DFT results

HSE run on ordered Ba₁.₅Sr₀.₅ReN₃ (space group P3̄m1, no. 164) finished: computed E_g^dir = 3.08 eV, bandgap calculated with spin–orbit coupling (SOC) = 3.02 eV, computed lowest direct energy gap with spin–orbit effects = 3.02 eV
GW (G0W0 from r2SCAN) run on molybdic anhydride (space group Pna2₁, no. 33) finished: computed E_g^dir = 3.44 eV, quasiparticle weight at the valence band maximum = 0.72, renormalisation factor Z at the conduction-band minimum = 0.77, bandgap calculated with spin–orbit coupling (SOC) = 3.37 eV, computed lowest direct energy gap with spin–orbit effects = 3.41 eV; vs expt.: MoO3 (Pnma): band gap = 2.9 eV (crystalline); MoO3 (orthorhombic alpha-MoO3, Pnma): smallest direct gap = 3.2 eV (nanostructure, diffuse reflectance spectroscopy)
HSE run on CsLiHgF₄ (space group P2₁/m, no. 11) finished: computed E_g^dir = 4.53 eV, bandgap calculated with spin–orbit coupling (SOC) = 4.39 eV, computed lowest direct energy gap with spin–orbit effects = 4.39 eV
HSE run on Tl₂Ca₂PuO₆ (space group C2/m, no. 12) finished: computed E_g^dir = 2.33 eV
r2SCAN+U run on Ca(VO)₂(PO₄)₂·4H₂O (space group P1, no. 1) finished: computed E_g^dir = 2.20 eV
HSE run on Mg₃Sn(CO₃)₄ (space group R32, no. 155) finished: computed E_g^dir = 5.20 eV, bandgap calculated with spin–orbit coupling (SOC) = 5.01 eV, computed lowest direct energy gap with spin–orbit effects = 5.01 eV
r2SCAN+U run on CrPuO3 (space group Pnma) finished: computed E_g^dir = 1.44 eV, bandgap calculated with spin–orbit coupling (SOC) = 1.22 eV
HSE run on C₇H₈N₂O₃S (space group P1̄, no. 2) finished: computed E_g^dir = 4.56 eV, bandgap calculated with spin–orbit coupling (SOC) = 4.52 eV
HSE run on C₁₅H₁₄FNO₄ (space group Pc, no. 7) finished: computed E_g^dir = 5.11 eV, bandgap calculated with spin–orbit coupling (SOC) = 5.11 eV
HSE run on SrEuTe₂ (space group R3̄m, no. 166) finished: computed E_g^dir = 1.75 eV
HSE run on La3CrS6 (space group Pnnm) finished: computed E_g^dir = 1.19 eV
r²SCAN run on ZnPt(CN)4 (space group P42/mcm) finished: computed E_g^dir = 4.53 eV, bandgap calculated with spin–orbit coupling (SOC) = 4.14 eV
r²SCAN run on Ag5VO4F2 (space group Amm2) finished: computed E_g^dir = 1.23 eV
HSE run on Mg2Ni3O8 (space group P63mc) finished: computed E_g^dir = 2.26 eV, bandgap calculated with spin–orbit coupling (SOC) = 2.06 eV
HSE run on K₂PdCl₄F₂ (space group I4/mmm, no. 139) finished: computed E_g^dir = 2.89 eV, bandgap calculated with spin–orbit coupling (SOC) = 2.34 eV
HSE run on KCaScBr₆ (space group P3̄1c, no. 163) finished: computed E_g^dir = 4.84 eV, bandgap calculated with spin–orbit coupling (SOC) = 4.71 eV, computed lowest direct energy gap with spin–orbit effects = 4.73 eV
HSE run on La2AlP3 (space group C2/c) finished: computed E_g^dir = 1.31 eV, bandgap calculated with spin–orbit coupling (SOC) = 1.06 eV
HSE run on C₉H₁₂N₂O₃S (space group P1̄, no. 2) finished: computed E_g^dir = 3.83 eV, bandgap calculated with spin–orbit coupling (SOC) = 3.81 eV
HSE run on RbSr₂AtO₆ (space group R3̄, no. 148) finished: computed E_g^dir = 3.32 eV, bandgap calculated with spin–orbit coupling (SOC) = 3.02 eV, computed lowest direct energy gap with spin–orbit effects = 3.38 eV
r2SCAN+rVV10 run on C₁₂H₁₁N₃O₃ (space group P1̄, no. 2) finished: computed E_g^dir = 2.68 eV
r²SCAN run on lutetium scandium oxide (space group P6₃/mmc, no. 194) finished: computed E_g^dir = 3.52 eV
HSE run on Rb₃Np₂O₅F₂ (space group I4/mmm, no. 139) finished: computed E_g^dir = 2.67 eV
r²SCAN run on K3PaV2S6 (space group C2/m) finished: computed E_g^dir = 1.12 eV, bandgap calculated with spin–orbit coupling (SOC) = 0.96 eV
HSE run on Li₃NpTi₂S₆ (space group P1̄, no. 2) finished: computed E_g^dir = 0.78 eV